Simulation summary

With r2SCAN, we obtain for Cu2MgS4Si in I-42m, #121 a static k value of 8.2.
With r2SCAN and HSE06, we obtain for spinel Cr2MnS4 a static k value of 10.0.
With r2SCAN, we obtain for corundum-type Mg4O9Ta2 a static k value of 11.9. As measured, it has a static permittivity of 11.5 (ceramic, at microwave frequency).
With r2SCAN, we obtain for Ca4N4Ti in P-1, #2 a static k value of 15.7.
With r2SCAN, we obtain for LiO9P3Pb in P-1, #2 a static k value of 10.6.
Calculations on α-Li2O with r2SCAN yield a static k value of 7.0. Experiment gives Li2O (Fm-3m) a static permittivity of 8.06 (by infrared reflectivity, on a single crystal).
With r2SCAN, we obtain for BiK2MoO8P in Ibca, #73 a static k value of 14.5.
Calculations on B3Ba3ClO9Pb2 in C222_1, #20 with r2SCAN yield a static k value of 14.7.
With r2SCAN, we obtain for Cu2HfS3 in P2_1/m, #11 a static k value of 16.8.
Calculations on Ag2S3Si in P2_1/c, #14 with r2SCAN yield a static k value of 10.3.
With r2SCAN+U and HSE06, we obtain for CoHfF6 in R-3 a static k value of 5.9.
Calculations on SrSc2O4 in Cmcm with r2SCAN yield a static k value of 20.8.
Calculations on Ta2Co2AlSb in I-42d with r2SCAN yield a static k value of 29.7.
With r2SCAN, we obtain for Ca4GeS5 in I4 a static k value of 41.6.
Calculations on ZnInGaO4 in Cmcm with r2SCAN yield a static k value of 13.6.
Calculations on Ca2CrMnO6 in P-1, #2 with r2SCAN+U and HSE06 yield a static k value of 46.8.
With r2SCAN and r2SCAN+rVV10, we obtain for P2S6Zr in Fdd2, #43 a static k value of 8.0.
With r2SCAN, we obtain for scheelite-type CaO4Se a static k value of 9.6.
Calculations on ThGeO4 in I41/amd with r2SCAN yield a static k value of 13.7.
Calculations on CrF6InV in P312, #149 with r2SCAN+U and HSE06 yield a static k value of 10.5.
Calculations on BeHgS2 in Pna2_1, #33 with r2SCAN yield a static k value of 13.0.
With r2SCAN and r2SCAN+rVV10, we obtain for CuScSeSrTe2 in Cmcm, #63 a static k value of 19.4.
With r2SCAN and r2SCAN+rVV10, we obtain for NaMg2(SO3)2(OH)·H2O in P-1, #2 a static k value of 6.1.
With r2SCAN, we obtain for BiF5Mg in C2/c, #15 a static k value of 11.7.
With r2SCAN, we obtain for BaGa2O3S in Imm2, #44 a static k value of 11.8.
With r2SCAN and HSE06, we obtain for Ca3Cu2O6Sr in Cm, #8 a static k value of 12.9.
With r2SCAN, we obtain for pyrostilpnite (Ag3S3Sb) a static k value of 14.6. Experimentally, Ag3S3Sb (pyrargyrite, R3c) has a static permittivity of 27 (300 K).
Calculations on M-LiO8Ta3 with r2SCAN yield a static k value of 26.6.
With r2SCAN, we obtain for O5TaTe in P1, #1 a static k value of 31.2.
Calculations on CuFe5O8 in F-43m, #216 with PBEsol+U yield a static k value of 18.7.
With r2SCAN, we obtain for B7Na3O12 in P-1, #2 a static k value of 5.0.
Calculations on Mg2MoO7Se in P2_1, #4 with r2SCAN yield a static k value of 6.8.